Calculated properties

NiO (Fm-3m) / r2SCANh / volume per atom: 9.0 Å³/atom; vs experiment: volume 9.08 Å³/atom (diffraction)
normal spinel MgAl2O4, using the r²SCAN-relaxed structure / LC-ωPBE / calculated band gap: 12.85 eV
dwornikite (NiSO4·H2O) / RPBE (remark: in its own antiferromagnetic order) / net magnetization: 0.00 μB/atom
cubic PbF2 / BEEF-vdW (remark: without LO-TO splitting) / top zone-centre optical mode: 234 1/cm; vs experiment: highest zone-centre phonon 257 cm⁻¹ (300 K, Raman scattering)
MnV2O4 (Fd-3m) / vdW-DF-cx / B0: 174 GPa
rhombohedral K3B6O10Br (R3m) / optB86b-vdW / lattice parameter a: 10.148 Å / lattice parameter c: 8.803 Å; vs experiment: a = 10.115, c = 8.859 Å (single crystal)
scheelite-type BaWO4 (I41/a) / HSE / volume per atom: 17.0 Å³/atom
orthorhombic ZrGeTe4 (Cmc21) / BLYP (remark: it relaxed far from the starting structure) / lattice parameter a: 4.141 Å / b: 31.986 Å / lattice parameter c: 11.509 Å; vs experiment: a = 3.986, b = 15.95, c = 11.021 Å (orthorhombic layered, single crystal XRD, on the paper's own axes)